Computed values

[r2SCAN meta-GGA] ZnCu2Mg4 in R-3m, No. 166: ħω_p = 6.75 eV, root-mean-square Fermi velocity = 10.4 ×10⁵ m/s, figure of merit ρ0λ = 11.7 ×10⁻¹⁶ Ω m², plasma frequency along the direction where it is lowest = 6.28 eV, ωp,max = 6.98 eV, resistivity scaling figure of merit ρλ for the best axis = 11.1 ×10⁻¹⁶ Ω m²
[r2SCAN meta-GGA] IrMgP in Pnma, No. 62: ħω_p = 3.50 eV, root-mean-square Fermi velocity = 5.25 ×10⁵ m/s, figure of merit ρ0λ = 22.1 ×10⁻¹⁶ Ω m², plasma frequency along the direction where it is lowest = 2.87 eV, ωp,max = 4.09 eV, resistivity scaling figure of merit ρλ for the best axis = 16.4 ×10⁻¹⁶ Ω m²
[r²SCAN+rVV10] BiSn2Ba in Cm, No. 8: ħω_p = 3.02 eV, root-mean-square Fermi velocity = 5.12 ×10⁵ m/s, figure of merit ρ0λ = 30.5 ×10⁻¹⁶ Ω m², plasma frequency along the direction where it is lowest = 2.42 eV, ωp,max = 3.72 eV, resistivity scaling figure of merit ρλ for the best axis = 22.2 ×10⁻¹⁶ Ω m²
[r2SCAN meta-GGA] Al3Ir2NiTi3 in P-62m, No. 189: ħω_p = 1.39 eV, root-mean-square Fermi velocity = 2.53 ×10⁵ m/s, figure of merit ρ0λ = 65.5 ×10⁻¹⁶ Ω m², plasma frequency along the direction where it is lowest = 0.87 eV, ωp,max = 2.07 eV, resistivity scaling figure of merit ρλ for the best axis = 31.0 ×10⁻¹⁶ Ω m²
[r2SCAN meta-GGA] Sn2Rh5Ge in Pbam, No. 55: ħω_p = 2.41 eV, root-mean-square Fermi velocity = 2.00 ×10⁵ m/s, figure of merit ρ0λ = 18.7 ×10⁻¹⁶ Ω m², plasma frequency along the direction where it is lowest = 2.05 eV, ωp,max = 2.64 eV, resistivity scaling figure of merit ρλ for the best axis = 16.6 ×10⁻¹⁶ Ω m²
[r2SCAN meta-GGA] ZnRu2B in Cmcm, No. 63: ħω_p = 4.47 eV, root-mean-square Fermi velocity = 4.56 ×10⁵ m/s, figure of merit ρ0λ = 12.6 ×10⁻¹⁶ Ω m², plasma frequency along the direction where it is lowest = 2.79 eV, ωp,max = 5.29 eV, resistivity scaling figure of merit ρλ for the best axis = 8.55 ×10⁻¹⁶ Ω m²
[r2SCAN meta-GGA] Ba2PdPtZn6 in Fm-3m: ħω_p = 2.81 eV, root-mean-square Fermi velocity = 4.29 ×10⁵ m/s, figure of merit ρ0λ = 32.2 ×10⁻¹⁶ Ω m²
[r2SCAN meta-GGA] Al7Cu16Ho6 in Fm-3m, No. 225: ħω_p = 2.26 eV, root-mean-square Fermi velocity = 2.69 ×10⁵ m/s, figure of merit ρ0λ = 28.4 ×10⁻¹⁶ Ω m²
[r²SCAN+rVV10] SnCeNa2I8 in P2/m, No. 10: ħω_p = 1.17 eV, root-mean-square Fermi velocity = 1.47 ×10⁵ m/s, figure of merit ρ0λ = 81.3 ×10⁻¹⁶ Ω m², plasma frequency along the direction where it is lowest = 0.23 eV, ωp,max = 1.83 eV, resistivity scaling figure of merit ρλ for the best axis = 34.0 ×10⁻¹⁶ Ω m²
[r2SCAN meta-GGA] PdNi2Sc in P4/mmm, No. 123: ħω_p = 4.19 eV, root-mean-square Fermi velocity = 3.29 ×10⁵ m/s, figure of merit ρ0λ = 11.9 ×10⁻¹⁶ Ω m², plasma frequency along the direction where it is lowest = 4.18 eV, ωp,max = 4.21 eV, resistivity scaling figure of merit ρλ for the best axis = 11.5 ×10⁻¹⁶ Ω m²
[r2SCAN meta-GGA] Ni2Mn4GeSi in P-4m2, No. 115: ħω_p = 2.89 eV, root-mean-square Fermi velocity = 3.02 ×10⁵ m/s, figure of merit ρ0λ = 20.0 ×10⁻¹⁶ Ω m², plasma frequency along the direction where it is lowest = 2.73 eV, ωp,max = 2.97 eV, resistivity scaling figure of merit ρλ for the best axis = 18.9 ×10⁻¹⁶ Ω m²
[r2SCAN meta-GGA] Pd9Ti2Hf in P4/mmm, No. 123: ħω_p = 2.06 eV, root-mean-square Fermi velocity = 2.90 ×10⁵ m/s, figure of merit ρ0λ = 43.7 ×10⁻¹⁶ Ω m², plasma frequency along the direction where it is lowest = 1.48 eV, ωp,max = 2.30 eV, resistivity scaling figure of merit ρλ for the best axis = 36.7 ×10⁻¹⁶ Ω m²
[r2SCAN meta-GGA] Co5Sc12Te in Immm, No. 71: ħω_p = 1.40 eV, root-mean-square Fermi velocity = 1.91 ×10⁵ m/s, figure of merit ρ0λ = 53.2 ×10⁻¹⁶ Ω m², plasma frequency along the direction where it is lowest = 1.32 eV, ωp,max = 1.50 eV, resistivity scaling figure of merit ρλ for the best axis = 43.6 ×10⁻¹⁶ Ω m²
[r2SCAN meta-GGA] Sn3Ti4Sc2N3 in C2/c, No. 15: ħω_p = 3.16 eV, root-mean-square Fermi velocity = 3.25 ×10⁵ m/s, figure of merit ρ0λ = 17.4 ×10⁻¹⁶ Ω m², plasma frequency along the direction where it is lowest = 1.94 eV, ωp,max = 3.73 eV, resistivity scaling figure of merit ρλ for the best axis = 12.7 ×10⁻¹⁶ Ω m²
[r2SCAN meta-GGA] Mo4Co3 in P6/mmm: ħω_p = 4.27 eV, root-mean-square Fermi velocity = 3.69 ×10⁵ m/s, figure of merit ρ0λ = 10.8 ×10⁻¹⁶ Ω m², plasma frequency along the direction where it is lowest = 4.00 eV, ωp,max = 4.76 eV, resistivity scaling figure of merit ρλ for the best axis = 8.62 ×10⁻¹⁶ Ω m²
[r2SCAN meta-GGA] SnGa3Ni4La2 in P-4m2, No. 115: ħω_p = 3.92 eV, root-mean-square Fermi velocity = 3.92 ×10⁵ m/s, figure of merit ρ0λ = 13.8 ×10⁻¹⁶ Ω m², plasma frequency along the direction where it is lowest = 2.89 eV, ωp,max = 4.34 eV, resistivity scaling figure of merit ρλ for the best axis = 11.1 ×10⁻¹⁶ Ω m²
[r2SCAN meta-GGA] AlPt4Mg2Y in R-3m, No. 166: ħω_p = 5.39 eV, root-mean-square Fermi velocity = 7.23 ×10⁵ m/s, figure of merit ρ0λ = 13.3 ×10⁻¹⁶ Ω m², plasma frequency along the direction where it is lowest = 4.44 eV, ωp,max = 5.81 eV, resistivity scaling figure of merit ρλ for the best axis = 11.7 ×10⁻¹⁶ Ω m²
[r2SCAN meta-GGA] Ga4AuPt in P4/mmm, No. 123: ħω_p = 7.47 eV, root-mean-square Fermi velocity = 10.6 ×10⁵ m/s, figure of merit ρ0λ = 9.81 ×10⁻¹⁶ Ω m², plasma frequency along the direction where it is lowest = 7.13 eV, ωp,max = 7.64 eV, resistivity scaling figure of merit ρλ for the best axis = 9.37 ×10⁻¹⁶ Ω m²
[r2SCAN meta-GGA] Fe2Sc2Pa in Immm, No. 71: ħω_p = 3.13 eV, root-mean-square Fermi velocity = 3.60 ×10⁵ m/s, figure of merit ρ0λ = 19.2 ×10⁻¹⁶ Ω m², plasma frequency along the direction where it is lowest = 1.48 eV, ωp,max = 4.09 eV, resistivity scaling figure of merit ρλ for the best axis = 11.4 ×10⁻¹⁶ Ω m²
[r2SCAN meta-GGA] bcc In: ħω_p = 10.73 eV, root-mean-square Fermi velocity = 16.3 ×10⁵ m/s, figure of merit ρ0λ = 7.06 ×10⁻¹⁶ Ω m²; vs measured: In (I4/mmm): plasma energy = 10.9 eV (unrestricted Drude plus two-Lorentz fit)
[r2SCAN meta-GGA] Rh4SrAs12 in Im-3, No. 204: ħω_p = 2.12 eV, root-mean-square Fermi velocity = 2.48 ×10⁵ m/s, figure of merit ρ0λ = 29.0 ×10⁻¹⁶ Ω m²
[r2SCAN meta-GGA] EuAmV2O8 in I-4m2: ħω_p = 0.31 eV, root-mean-square Fermi velocity = 0.23 ×10⁵ m/s, figure of merit ρ0λ = 144 ×10⁻¹⁶ Ω m², plasma frequency along the direction where it is lowest = 0.19 eV, ωp,max = 0.47 eV, resistivity scaling figure of merit ρλ for the best axis = 69.0 ×10⁻¹⁶ Ω m²
[r2SCAN meta-GGA] Be3Ni2Co in Cmmm, No. 65: ħω_p = 4.98 eV, root-mean-square Fermi velocity = 6.07 ×10⁵ m/s, figure of merit ρ0λ = 13.7 ×10⁻¹⁶ Ω m², plasma frequency along the direction where it is lowest = 4.89 eV, ωp,max = 5.08 eV, resistivity scaling figure of merit ρλ for the best axis = 13.3 ×10⁻¹⁶ Ω m²
[r2SCAN meta-GGA] SnEuTeO6 in P312, No. 149: ħω_p = 0.78 eV, root-mean-square Fermi velocity = 0.91 ×10⁵ m/s, figure of merit ρ0λ = 133 ×10⁻¹⁶ Ω m², plasma frequency along the direction where it is lowest = 0.66 eV, ωp,max = 0.83 eV, resistivity scaling figure of merit ρλ for the best axis = 123 ×10⁻¹⁶ Ω m²
[r2SCAN meta-GGA] Ce5Ge3C in Pm, No. 6: ħω_p = 0.56 eV, root-mean-square Fermi velocity = 0.57 ×10⁵ m/s, figure of merit ρ0λ = 110 ×10⁻¹⁶ Ω m², plasma frequency along the direction where it is lowest = 0.48 eV, ωp,max = 0.64 eV, resistivity scaling figure of merit ρλ for the best axis = 86.3 ×10⁻¹⁶ Ω m²
[r²SCAN+rVV10] CuTl2S6 in C2/c, No. 15: ħω_p = 0.84 eV, root-mean-square Fermi velocity = 1.66 ×10⁵ m/s, figure of merit ρ0λ = 124 ×10⁻¹⁶ Ω m², plasma frequency along the direction where it is lowest = 0.67 eV, ωp,max = 1.06 eV, resistivity scaling figure of merit ρλ for the best axis = 82.3 ×10⁻¹⁶ Ω m²
[r2SCAN meta-GGA] V2Mo4Ga3C3 in C2/c: ħω_p = 3.69 eV, root-mean-square Fermi velocity = 3.35 ×10⁵ m/s, figure of merit ρ0λ = 13.4 ×10⁻¹⁶ Ω m², plasma frequency along the direction where it is lowest = 2.03 eV, ωp,max = 4.33 eV, resistivity scaling figure of merit ρλ for the best axis = 10.0 ×10⁻¹⁶ Ω m²
[r2SCAN meta-GGA] ZnZrHf in I4mm, No. 107: ħω_p = 4.08 eV, root-mean-square Fermi velocity = 4.22 ×10⁵ m/s, figure of merit ρ0λ = 13.2 ×10⁻¹⁶ Ω m², plasma frequency along the direction where it is lowest = 3.05 eV, ωp,max = 4.51 eV, resistivity scaling figure of merit ρλ for the best axis = 11.0 ×10⁻¹⁶ Ω m²
[r2SCAN meta-GGA] Ir3WTi4 in P4/mmm, No. 123: ħω_p = 4.11 eV, root-mean-square Fermi velocity = 3.50 ×10⁵ m/s, figure of merit ρ0λ = 10.8 ×10⁻¹⁶ Ω m², plasma frequency along the direction where it is lowest = 2.16 eV, ωp,max = 4.79 eV, resistivity scaling figure of merit ρλ for the best axis = 8.03 ×10⁻¹⁶ Ω m²
[r2SCAN meta-GGA] Sn3Mn in P-1, No. 2: ħω_p = 3.69 eV, root-mean-square Fermi velocity = 5.09 ×10⁵ m/s, figure of merit ρ0λ = 20.0 ×10⁻¹⁶ Ω m², plasma frequency along the direction where it is lowest = 2.61 eV, ωp,max = 4.45 eV, resistivity scaling figure of merit ρλ for the best axis = 14.2 ×10⁻¹⁶ Ω m²
[r2SCAN meta-GGA] Ir2BaP2 in I4/mmm, No. 139: ħω_p = 4.34 eV, root-mean-square Fermi velocity = 5.45 ×10⁵ m/s, figure of merit ρ0λ = 15.1 ×10⁻¹⁶ Ω m², plasma frequency along the direction where it is lowest = 4.15 eV, ωp,max = 4.43 eV, resistivity scaling figure of merit ρλ for the best axis = 14.4 ×10⁻¹⁶ Ω m²
[r2SCAN meta-GGA] InPtRhMg in F-43m, No. 216: ħω_p = 5.47 eV, root-mean-square Fermi velocity = 5.10 ×10⁵ m/s, figure of merit ρ0λ = 11.3 ×10⁻¹⁶ Ω m²